Calculated properties

When Zn2SbN3 in Imm2, orthorhombic is calculated with r2SCAN meta-GGA, the bulk modulus B_0 is 149 GPa.

When Th2InFeAsO5 in P21/m, monoclinic is calculated with r2SCAN meta-GGA, the bulk modulus B_0 is 135 GPa.

When ScFeZn4O7 in P63/mmc, hexagonal is calculated with r2SCAN+U, the bulk modulus B_0 is 164 GPa.

When Th2IrS in I41/amd is calculated with r2SCAN meta-GGA, the bulk modulus B_0 is 98 GPa.

When W3V4Ti in P-4m2, tetragonal is calculated with DFT-LDA, the bulk modulus B_0 is 238 GPa.

When Sn13Fe2 in P-1, triclinic is calculated with r2SCAN meta-GGA, the bulk modulus B_0 is 41 GPa.

We ran r2SCAN meta-GGA on RhVGe in Pnma, orthorhombic and found that its bulk modulus B_0 is 168 GPa.

We ran r2SCAN meta-GGA on Al3CuMn2 in P4/mmm, tetragonal and found that its bulk modulus B_0 is 111 GPa.

We ran r2SCAN meta-GGA on Co2TiSi in Fm-3m and found that its bulk modulus B_0 is 218 GPa.

We ran r2SCAN+rVV10 on CrPoI in C2/m, monoclinic and found that its bulk modulus B_0 is 25 GPa.

When NiCrGdSmSi4 in Pmmn, orthorhombic is calculated with r2SCAN meta-GGA, the bulk modulus B_0 is 112 GPa.

When Fe14Mn2CaO24 in C2/m, monoclinic is calculated with r2SCAN+U, the bulk modulus B_0 is 155 GPa.

When Mn3CrO6 in Ia-3 is calculated with r2SCAN+U, the bulk modulus B_0 is 192 GPa.

We ran r2SCAN meta-GGA on SnLa2BaTe2 in Cmcm, orthorhombic and found that its bulk modulus B_0 is 45 GPa.

When ReZr2B3 in Cmcm, orthorhombic is calculated with r2SCAN meta-GGA, the bulk modulus B_0 is 248 GPa.

When MnLa6Te2 in P-62m, hexagonal is calculated with r2SCAN meta-GGA, the bulk modulus B_0 is 37 GPa.

We ran r2SCAN meta-GGA on Zn4Ge4SbAs7 in F-43m, cubic and found that its bulk modulus B_0 is 62 GPa.

When WMn2O4 in Fd-3m, cubic is calculated with r2SCAN+U, the bulk modulus B_0 is 159 GPa.

When Ni3SiO5 in R-3, rhombohedral is calculated with r2SCAN+U, the bulk modulus B_0 is 114 GPa.

When V2FeCu2KO9 in Cmcm, orthorhombic is calculated with r2SCAN+U, the bulk modulus B_0 is 44 GPa.

When Cu8O11 in Fdd2, orthorhombic is calculated with r2SCAN meta-GGA, the bulk modulus B_0 is 114 GPa.

We ran r2SCAN+U on ZnCu3Si4O12 in Pmn21, orthorhombic and found that its bulk modulus B_0 is 39 GPa.

When Ti9N in Cmmm, orthorhombic is calculated with r2SCAN meta-GGA, the bulk modulus B_0 is 119 GPa.

We ran r2SCAN+rVV10 on BiIn2BaSb in P21/m, monoclinic and found that its bulk modulus B_0 is 32 GPa.

We ran r2SCAN meta-GGA on Hf3GeC2 in P63/mmc, hexagonal and found that its bulk modulus B_0 is 185 GPa.

When Sr3Co2O5Br2 in Imm2 is calculated with r2SCAN+U+rVV10, the bulk modulus B_0 is 54 GPa.

When Sr3SnSe4 in Pm-3m is calculated with r2SCAN+rVV10, the bulk modulus B_0 is 49 GPa.

Measurements on CaTe (Fm-3m) find a bulk modulus of 41.8 GPa (rocksalt). We ran r2SCAN meta-GGA on rock-salt CaTe in Fm-3m and found that its bulk modulus B_0 is 40 GPa.

We ran r2SCAN meta-GGA on Mo2VInSe6 in P3m1, trigonal and found that its bulk modulus B_0 is 34 GPa.

We ran r2SCAN meta-GGA on PdNi4Co4 in I4/mmm, tetragonal and found that its bulk modulus B_0 is 215 GPa.

As measured, Na2SO4 (thenardite, Fddd) has a bulk modulus of 43.4 GPa (single crystal, 298 K, adiabatic). We ran r2SCAN meta-GGA on Na2SO4 in Pnma and found that its bulk modulus B_0 is 47 GPa.

Measurements on AlLaO3 (R-3c) find a bulk modulus of 195.8 GPa (average of Carpenter et al.'s measured elastic constants). We ran r2SCAN meta-GGA on AlLaO3 in P21/m, monoclinic and found that its bulk modulus B_0 is 127 GPa.